Calculated properties

Al4SiC4 (P63mc) was studied in GLLB-SC, where its calculated Eg equals 2.37 eV. When it is measured, the band gap is 2.4 eV (hexagonal, single crystal, UV-Vis-NIR transmittance).
Within DFT-PBEsol, GaNiAuTi (F-43m) (lattice fixed to that of TiPdNiGa) is found to have a net magnetization of 0.00 μB per atom.
Within DFT-HSE06, HgAl2Po4 (I-4) (+3% biaxial strain in the (001) plane) is found to have a cell volume per atom of 36.5 Å3/atom.
Within DFT (LDA), CdAg7 (Fmmm) (lattice fixed to that of Ag7In) is found to have an electronic density of states near the Fermi level (within about 0.2 eV) of 0.269 states/eV per atom.
Within PET-OMat-S (machine-learned potential), Ga4InSb5 (Imm2) is found to have a lowest zone-centre optic mode frequency (negative when imaginary) of 37.51 cm-1.
Within DFT-r2SCAN, K2SF2Cl4 (I4/mmm) is found to have a ΔHf of -1.50 eV/atom.
Al2SrP2 (P63/mmc) was studied in PBEsol+D3, where its lowest zone-centre optic mode frequency (negative when imaginary) equals 52.03 cm-1.
Pb2Hg3S2Te3 (Cm) was studied in DFT-HSE06, where its calculated smallest valence-to-conduction band gap at the same k-point equals 1.314 eV.
Within PBEsol+DMFT, Al2Ti2C3 (C2/m) (+6.75% shear deformation between [001] and [010]) is found to have a largest long-lived d-shell local moment in the paramagnetic state of 0.083 μB, a largest instantaneous d-electron local moment of 1.497 μB and a quasiparticle mass enhancement 1/Z of 1.065.
Within DFT-r2SCAN, LiScRhSb (F-43m) is found to have a calculated smallest valence-to-conduction band gap at the same k-point of 1.320 eV.
Within PET-OMat-S (machine-learned potential), Sr2CoIn2O6 (C2/m) is found to have a cell volume per atom of 15.9 Å3/atom.
TaSrNO2 (Pmc21) (+2% strain applied along the [010] axis) was studied in DFT-r2SCAN, where its electron effective mass m* equals 0.78 mₑ.
Within DFT-r2SCAN, PbZrHf2O8 (P-42m) is found to have a D_calc of 9.552 g/cc, an avg. NN distance rNN of 2.102 Å, a cell length a of 5.149 Å, a cell length c of 5.137 Å and an average Pb-site bond length (4 nearest neighbors) of 2.069 Å.
BaMgLa2O5 (Immm) was studied in TASK, where its electron effective mass m* equals 0.89 mₑ.
Ag3Te6BrCl2 (P1) (at a pressure of 1.5 GPa) was studied in DFT-r2SCAN (remark: doubtful: the average over energy may be far from the value at the Fermi level itself, and can even change the other way), where its electronic density of states near the Fermi level (within about 0.4 eV) equals 0.230 states/eV per atom.
Within PET-OMat-S (machine-learned potential), Pb3Cd2S3Se2 (R-3m) is found to have a lowest zone-centre optic mode frequency (negative when imaginary) of 31.89 cm-1.